DFT results

Calculations on Be(OH)2 in P212121 with r2SCAN+rVV10 yield an E$_f$ of -1.85 eV per atom. When it is measured, the formation enthalpy is -904 kJ/mol (298 K).

With r²SCAN, we obtain for MoTe2: monolayer MoTe2 with 3 Mo added, structure 42ba8f an energy change from the start of -0.38 eV.

Calculations on Cs3TlV2O6F2 in P-3m1 with HSE06 yield a calculated band gap E$_g$ of 4.75 eV.

Calculations on SrSeCl in P21/c with vdW-DF-cx yield a density of 3.88 g cm⁻³.

Calculations on Si: silicon with 3 B added and 4 Si removed, in charge state −2, structure b1d139 with r²SCAN yield an energy change from the start of -2.80 eV.

With VASP (PBEsol with hybrid band edges), we obtain for tantalum-doped WSe$_2$ containing 10 mol% MoSe$_2$, with a dopant concentration of 10^20.6 cm⁻³, grown at 1100 °C and anion share 0.6 (remark: an upper limit) a log10 of the compensating charge concentration in cm⁻³ of 12.

Calculations on Pt$_6$AuSb in Fm$\bar{3}$m, no. 225 with the learned potential PET-MAD, at its own relaxed structure and not DFT's yield a volume after relaxation with a machine learning potential of 16.24 A^3/atom, a MLIP formation energy (MLIP-relaxed structures) of -0.097 eV per atom and a ML-potential decomposition energy (negative if stable, all structures relaxed with the same potential) of 22 meV/atom.

Calculations on TiRe (B$_2$) under conditions of rhenium richness 0.1 with Quantum ESPRESSO (PBE, unrelaxed) yield a {100} area fraction of 85.1 % and a ⟨Φ⟩ of 3.67 eV.

With r²SCAN, we obtain for Th2Ir4B4C2H in C2 (no spin) an E$_f$ of -0.60 eV per atom.

Calculations on LuGa$_3$ in Pm$\bar{3}$m, no. 221 with r²SCAN yield a calculated band gap E$_g$ of 0.00 eV. In the lab, it shows a band gap of 0 eV (a metal, no gap).

Calculations on YCuCl$_4$ in I4$_1$/a, no. 88 with the study of doping limits (r2SCAN, against HSE06's band edges) yield an n-type doping limit below the CBM of 3.02 eV.

Calculations on LuInS$_3$ in Cmc2$_1$, no. 36 with r²SCAN yield a modulus of rigidity (G) of 15 GPa and a Young's modulus of 38 GPa.

Calculations on Cs$_2$LiAlCl$_6$ in Fm$\bar{3}$m, no. 225 with r2SCAN+rVV10 yield an E$_f$ of -2.17 eV per atom.

With RPBE, we obtain for Ir(111)-supported Cu$_3$Pt at 25 °C under a pressure of 1000 Pa an energy of the most favorable exchange with the second layer of 0.92 eV and an O + H barrier height of 0.91 eV.

Calculations on Rh$_2$AlH$_2$ in I4/mmm, no. 139 with PBE yield an E$_f$ of -0.41 eV per atom.

With r²SCAN, we obtain for LaNi$_4$Sn$_2$ in P4$_2$/mnm, no. 136 a net magnetization of 0.00 μ_B/atom.